formula & space group & system & functional & result & observed \\
\hline
zinc-blende GaP & F-43m & -2% biaxial strain in the (001) plane & PBEsol+D3(BJ) & volume per atom 19.7 Å3/atom & unstrained GaP (F-43m): volume 20.24 Å³/atom (diffraction) \\
SnCdCl$_{4}$ & - & 2D sheet & HSE03 & calculated E$_{g}$^dir 4.170 eV & - \\
NbO$_{2}$ & Fm$\bar{3}$m, cubic & - & LDA & volume per atom 9.7 Å3/atom & NbO2 (I41/a): volume 11.69 Å³/atom (diffraction) \\
LuF$_{3}$ & P$\bar{3}$m1, trigonal & -3.6% uniaxial strain parallel to [0001] & PBE+D3 & volume per atom 13.8 Å3/atom & - \\
Zr$_{3}$GeO$_{8}$ & Cmmm, orthorhombic & keeping the Sn$_{3}$GeO$_{8}$ lattice & PBE & θ$_{D}$^el 618.0 K & - \\
PbGe3SeSTe2 & Pm & - & PET-OMat-S (machine-learned potential) & E$_{f}$ -0.22 eV per atom & - \\
Mg$_{4}$GeSiO$_{8}$ & P3m1, trigonal & - & MACE-MPA-0 (machine-learned potential) & elastic modulus C$_{44}$ 65.25 GPa; ν$_{H}$ 0.273; polycrystalline longitudinal sound velocity 7.264 km s⁻¹; v$_{t}$ (polycrystal) 4.056 km s⁻¹; θ$_{D}$^el 602.4 K & - \\
Sc$_{2}$Se$_{2}$Te & R3m, rhombohedral & -1.5% biaxial strain in (0001), no Poisson relaxation & PBE+D3(BJ) & nearest-neighbor distance averaged over all atoms 2.713 Å; minimum first-shell distance around Te 2.792 Å; longest center-to-vertex distance in the Te coordination polyhedron 2.792 Å & - \\
Hf$_{4}$Zn$_{3}$SnO$_{12}$ & Im$\bar{3}$, cubic & - & PBEsol & unit-cell edge length a 7.778 Å; ρ 8.616 g/cm^3; nearest-neighbor distance averaged over all atoms 2.079 Å & - \\
Al$_{4}$Cu$_{3}$Ti$_{7}$ & P4mm, tetragonal & ε$_{biax}$ = -3% in the (001) plane & PBE & net spin moment 0.01 Bohr magnetons per atom & - \\
TaCrSe$_{4}$ & - & 2D sheet, uniaxial Δa/a$_{0}$ = +1.6% at fixed transverse dimensions, with a the shortest lattice vector & PBEsol & nearest-neighbor distance averaged over all atoms 2.499 Å; thickness between the outermost atoms 3.191 Å; minimum first-shell distance around Ta 2.549 Å; longest center-to-vertex distance in the Ta coordination polyhedron 2.581 Å & - \\
Gd$_{2}$O$_{2}$Te & I4/mmm, tetragonal & - & LDA & calculated VBM–CBM gap 0.99 eV & - \\